With DFT-r2SCAN, we obtain for TiCoPtAl in I-4m2, #119 an electronic DOS in a window of about ±0.4 eV centered on the Fermi energy of 0.515 states/eV per atom.

Calculations on the neutral oxygen interstitial in LaZnAl in Pnma, #62 (cell size N_atoms = 24) with DFT-r2SCAN yield a maximum atomic displacement in the host lattice of 0.269 Å.

With r²SCAN+rVV10, we obtain for a neutral Ni vacancy (next to 1 Cu and 11 Ni) in Ni8Cu in I4/mmm (27-atom cell) an electronic DOS in a window of about ±0.4 eV centered on the Fermi energy of 1.112 states/eV per atom, a degree of spin polarisation around E_F of -72.96 %, a cell spin magnetic moment of 16.86 Bohr magnetons and a highest spin magnetic moment among all atomic sites of 0.821 Bohr magnetons.

With DFT-PBEsol, we obtain for a (1 0 0)-oriented Mg4Ag3 surface in I4/mmm, #139 (film thickness 8.3 Å) a specific surface energy of 1.1 J/m^2.

Calculations on aluminum-site gallium (site 1 of 3) in PtCuAl6 in P4/mmm, #123 (1 in every 24 substituted) with DFT-r2SCAN yield an electronic DOS in a window of about ±0.4 eV centered on the Fermi energy of 0.336 states/eV per atom.

With r²SCAN+SOC, we obtain for a (1 0 0)-oriented Zr2PdSi2 surface in Immm, #71 (film thickness 7.6 Å) an electronic DOS in a window of about ±0.2 eV centered on the Fermi energy of 0.780 states/eV per atom.

With HISS, we obtain for a (010)-oriented slab of ordered GaP0.5As0.5 (~14 Å thick ({11-20} of the parent hexagonal lattice), outermost As replaced by Sb) a calculated energy gap of 1.3 eV.

Calculations on a neutral N vacancy (site 4 of 4) in Hf4Zr3N7 in C2/m (42-atom cell, from the pure elements) with DFT-HSE06 (remark: doubtful: it includes the strain energy of another functional's geometry) yield a ΔE_f of 3.4 eV.

Calculations on a (0 1 0)-oriented MnAlB surface in C2/m, #12 (film thickness 7.3 Å) with DFT-PBEsol yield a specific surface energy of 2.7 J/m^2.

With DFT-PBEsol, we obtain for a (10-10)-oriented In2GaP2As surface in P-3m1, #164 (film thickness 9.9 Å) an electronic DOS in a window of about ±0.2 eV centered on the Fermi energy of 0.268 states/eV per atom.

With DD-r²SCANH, we obtain for NaBe4As3 in P4/mmm a calculated maximum gap around the Fermi energy of 1.059 eV and a calculated energy gap between occupied and unoccupied states of 1.059 eV.

Calculations on Li5AgO4 in C2/m, #12 with DFT-r2SCAN (remark: doubtful) yield a reciprocal of the direction-averaged inverse hole effective mass of 4.382 m_0.

With r²SCAN+SOC, we obtain for the (100) surface of HfTi2Al2 in P4/mbm (7.4 Å film) an electronic DOS in a window of about ±0.2 eV centered on the Fermi energy of 1.087 states/eV per atom.

With SevenNet-0 (machine-learned potential), we obtain for Sb substituting for Se (2-fold site) in Ag2TeSe4 in Pbam (1 in 16) (remark: doubtful: it relaxed to a cell whose proportions differ from the given one's by over 8%) a ΔE_sub of -0.2 eV.

With rev-vdW-DF2, we obtain for TiSn2S2Te3Se in Cm, #8 an average volume per atom of 27 Å³/atom.

Calculations on La2NiSb in Pnma, #62 with HSE12s yield an electronic DOS in a window of about ±0.4 eV centered on the Fermi energy of 0.654 states/eV per atom.

With DFT-r2SCAN, we obtain for AuAsTe in C2/m a shortest nearest-neighbor distance of 2.490 Å.

As measured, undoped Zn3V2O8 (Cmce) has a band gap of 2.96 eV (powder, UV-vis absorption edge with integrating sphere). Calculations on oxygen-site bromine (4-fold site) in alpha-zinc orthovanadate (1 in every 16 substituted) with DFT-r2SCAN yield a calculated maximum gap around the Fermi energy of 1.656 eV and a calculated energy gap between occupied and unoccupied states of 0.865 eV.

Calculations on a (0 1 0)-oriented ordered Cs0.4Li0.6At surface in C2/m, #12 (film thickness 4.8 Å) with DFT-r2SCAN yield an IP of 6.1 eV.

With DFT (LDA), we obtain for the neutral selenium vacancy (site 3 of 3) in HfZrSSe3 in P2/m, #10 (cell size N_atoms = 24) (remark: doubtful: the moment doesn't fit the electron count, so bands are partly filled on this k-mesh) a cell spin magnetic moment of 1.575 Bohr magnetons and a highest spin magnetic moment among all atomic sites of 0.423 Bohr magnetons.

Calculations on a nanosheet of Hf2ZrTiSe8 in P2, #3 (layer count 1) with r²SCAN+D3(BJ) yield an E_vac − E_CBM of 5.2 eV.

With optB88-vdW, we obtain for titanium-site tantalum in Ti2MoBi in P4/mmm, #123 (1 in every 16 substituted) (remark: doubtful: it includes the strain energy of another functional's geometry) a ΔE_sub of 0.8 eV.

With r²SCAN+D3(BJ), we obtain for a sheet of Sn2TeSe6 in C2/m (1 layer) an E_vac − E_CBM of 5.0 eV.

With vdW-DF3-opt2, we obtain for In substituting for Zn in Zr2Cu2Zn in P4/mbm (1 in 6) an electronic DOS in a window of about ±0.4 eV centered on the Fermi energy of 0.893 states/eV per atom.

With DFT-r2SCAN, we obtain for Pd3AgCuAu3In4 in P3m1 a calculated energy gap of 0.0 eV.

Calculations on Ni3Pt3Al2 in Fmmm, #69 with optB88-vdW yield a total magnetic moment per atom of 0.1 μB per atom.

With DFT-HSE06, we obtain for a (1 1 0)-oriented Ni3In4 surface in C2/m, #12 (film thickness 11.6 Å) an electronic DOS in a window of about ±0.2 eV centered on the Fermi energy of 0.397 states/eV per atom.

With DFT-HSE06, we obtain for a neutral Mn vacancy in YMn2B2 in I4/mmm (25-atom cell, from the pure elements) (remark: doubtful: it includes the strain energy of another functional's geometry) a ΔE_f of 2.1 eV.

Calculations on the neutral carbon vacancy (site 2 of 5) in V2Ti2MoC5 in R3m, #160 (40-atom host supercell, chemical potentials taken from the elemental phases) with DFT-r2SCAN yield a ΔE_f of 0.1 eV.

With rVV10, we obtain for tellurium-site antimony in ordered HfSe1.5Te0.5 in C2/m, #12 (1 in every 4 substituted) (remark: doubtful: it relaxed to a cell whose proportions differ from the given one's by over 8%) an electronic DOS in a window of about ±0.4 eV centered on the Fermi energy of 0.227 states/eV per atom.

Calculations on a (0 1 0)-oriented Al2Si2O7 surface in C2/m, #12 (film thickness 8.1 Å) with WC yield an E_vac − E_CBM of 3.0 eV.

With DFT-PBEsol, we obtain for a (0 1 0)-oriented K2Ni3Se4 surface in Fddd, #70 (film thickness 10.4 Å) a calculated energy gap of 0.0 eV.